Computed values

| Compound | Space group | Theory | B_0 [GPa] | measured |
|---|---|---|---|---|
| monoclinic Mo₂O₇Zn | P2₁ | r²SCAN | 15 | - |
| tetragonal InSe₇Ta₁₆ | P4mm | r2SCAN+rVV10 | 102 | - |
| hexagonal B₂Mn | P6/mmm | PBEsol | 260 | bulk modulus 169.9 GPa (powder, X-ray diffraction in a diamond anvil cell) |
| orthorhombic BaS₄W | Pnna | r²SCAN | 24 | - |
| orthorhombic Ge₂S₃ | Pnma | r2SCAN+rVV10 | 30 | - |
| monoclinic CuIrPr₂ | P2₁/m | PBEsol | 69 | - |
| monoclinic Mg₂N₃Re | C2/m | r²SCAN | 201 | - |
| rhombohedral As₁₀Cs₃Ga₁₃ | R3̄ | r²SCAN | 52 | - |
| tetragonal As₂Ta₄W₃ | I4/mmm | r²SCAN | 132 | - |
| tetragonal AsMoO₅ | P4/n | r2SCAN+U | 50 | - |
| monoclinic F₄O₄TeZn₃ | P2/m | r2SCAN+rVV10 | 137 | - |
| tetragonal IMg₂Sb | I4̄2d | r2SCAN+rVV10 | 27 | - |
| Gd4LuSc3O12 | P-1 | r²SCAN | 156 | - |
| tetragonal Co₁₀MgSi₅Zn₄ | P4/m | r²SCAN | 184 | - |
| trigonal HfIn₂Te₄ | P3̄m1 | r2SCAN+rVV10 | 25 | - |
| monoclinic AsCuGeTe | P2/m | r2SCAN+rVV10 | 58 | - |
| orthorhombic AsClO₂Pb | P2₁2₁2₁ | r²SCAN | 24 | - |
| orthorhombic CoGaSc | Pnma | PBEsol | 124 | - |
| orthorhombic F₁₂InNa₃Zn₄ | Pmc2₁ | r2SCAN+rVV10 | 76 | - |
| monoclinic HfN₃O₂PSi | P2₁/c | r²SCAN | 179 | - |
| I-phase Cu₂MoS₄ | - | r2SCAN+rVV10 | 33 | - |
| monoclinic BrClCs₂F₄Te | C2/c | r²SCAN | 10 | - |
| orthorhombic Cu₇MgV₁₀ | Amm2 | r²SCAN | 150 | - |
| SrLu2HfS6 | C2/m | r2SCAN+rVV10 | 41 | - |